Calculations on CoAgAl2 (space group P4/mmm) (-1% biaxial strain in the (001) plane) with PET-OMat-S (machine-learned potential) yield an elastic strain energy of 1.274 meV/atom and an average in-plane stress (tensile positive) of -1.553 GPa.
With DFT-PBEsol, we obtain for GaAlP2 (space group Pmn21) (-1.5% biaxial strain in the (001) plane) an elastic strain energy of 4.049 meV/atom and an average in-plane stress (tensile positive) of -2.100 GPa.
Calculations on NaYNi4Si2 (space group P-6m2) with DFT-PBEsol yield a D_calc of 5.184 g/cm^3, a mean NN distance of 2.434 Å, an a of 3.935 Å, a c-axis length of 9.623 Å and a mean distance between the yttrium site and the 14 closest atoms of 3.038 Å.
Calculations on Ni4Sb3S5 (space group R3) with DFT (LDA) (remark: doubtful: it includes the strain energy of another functional's geometry) yield a formation enthalpy of -0.42 eV per atom.
With DFT-PBEsol, we obtain for NiGe (space group P213) an average DOS within approximately ±0.2 eV of the Fermi level of 0.386 states/eV per atom.
With PBE+D3(BJ), we obtain for In3GaTeSe3 (space group P3m1) (-2% uniaxial strain parallel to [0001]) (remark: doubtful: the gap is so narrow that the bands may be inverted) a hole eff. mass (directional harmonic avg.) of 0.071 m_e.
With DFT (r2SCAN), we obtain for L12 Ni3Si a mean Fermi speed of 1.706 10⁵ m/s, a shear modulus (VRH average) of 117.2 GPa, a Young's modulus (Voigt–Reuss–Hill average) of 301.9 GPa, an elastic stiffness coefficient c11 of 346.7 GPa, an elastic stiffness coefficient c12 of 181.9 GPa and an elastic stiffness coefficient c44 of 148.5 GPa. As measured, it has a Young's modulus of 139.3 GPa.
With DFT (r2SCAN), we obtain for TiTaNbMo3 (space group Cmm2) (+2.25% [001]/[010] shear strain) an average DOS within approximately ±0.2 eV of the Fermi level of 0.913 states/eV per atom, an elastic strain energy of 2.147 meV/atom and a shearing stress (τ) of 1.883 GPa.
Calculations on La3TiAl2O9 (space group Cmmm) with DFT (r2SCAN) yield an a of 5.408 Å, a lattice constant b of 16.27 Å, a c-axis length of 3.864 Å, a D_calc of 6.472 g/cm^3 and a mean NN distance of 2.041 Å.
Calculations on Ta2Nb4C3 (space group P-3m1) (+1.5% strain along the [1-100] axis, no transverse cell relaxation) with LAK (remark: doubtful) yield an average DOS within approximately ±0.2 eV of the Fermi level of 0.249 states/eV per atom.
Calculations on BaMn2Sb2 (space group I4/mmm) (+2.4% uniaxial strain along [110], other dimensions held) with DFT-PBE (remark: not the ground state) yield an average DOS within approximately ±0.2 eV of the Fermi level of 0.821 states/eV per atom, a spin polarisation near the Fermi level of -39.58 % and a max. atomic spin moment m_s of 4.141 Bohr magnetons. When BaMn2Sb2 (I4/mmm) is measured, the ordered moment is 3.83 μB (for Mn, at 6 K, by neutron diffraction, on a single crystal).
With vdW-DF-C09, we obtain for WRh (space group P-6m2) a Debye temperature from elastic constants of 364.6 K.